Simulation summary

Task: estimate the HSE06+D3(BJ) result for EuOBr [No. 129].
Answer: magnetization M 2.00 μ_B/atom

Q: What does PBEsol give for scheelite-type BaWO4 [I41/a] (started as C2/c)?
A: The Poisson's ratio (Voigt–Reuss–Hill average) is 0.324, the aggregate compressional wave velocity V_P is 3.859 km/s, the transverse elastic wave velocity in the polycrystal is 1.971 km/s and the Debye temperature derived from elastic moduli is 258.5 K.

When C10H12N2 (P-1) is measured, a = 5.55, b = 7.926, c = 9.992 Å (100 K, X-ray diffraction, on the paper's own axes).
Q: What does r2SCAN+D3(BJ) give for C10H12N2 [No. 2]?
A: The cell length c is 9.891 Å, the volumetric mass density is 1.298 g/cm3 and the mean nearest-neighbor separation is 1.128 Å.

Task: estimate the HSE06 result for Cd2MgS3 [No. 139].
Answer: computed electronic band gap 1.59 eV

Q: What does PBEsol give for Ce2AgAuSn2 [No. 156] (same cell size and shape as Ce2AgAuGe2)?
A: The magnetization M is 0.30 μ_B/atom.

Task: estimate the HSE06 result for Al3GaN4 [No. 221].
Answer: strong-absorption onset (α = 10 μm⁻¹) 6.843 eV, reflectivity at 589 nm 14.47 %, optical constant n at 589 nm 2.228, imaginary refractive index (589 nm) 0.000, optical constant n at 193 nm 2.769 and imaginary refractive index (193 nm) 0.054

Experiment gives FeCo2Ga (Fm-3m) at ambient pressure a saturation moment per atom of 1.3 μB (low temperature compared to Tc, SQUID magnetometry).
Task: estimate the LDA result for FeCo2Ga [Fm-3m] (at 6 GPa).
Answer: magnetization M 1.21 μ_B/atom

In the lab, Ca3SnO (Pm-3m) shows a volume of 22.59 Å³/atom (diffraction).
Task: estimate the OFR2 result for inverse perovskite Ca3SnO.
Answer: volume per atom 21.9 Å3/atom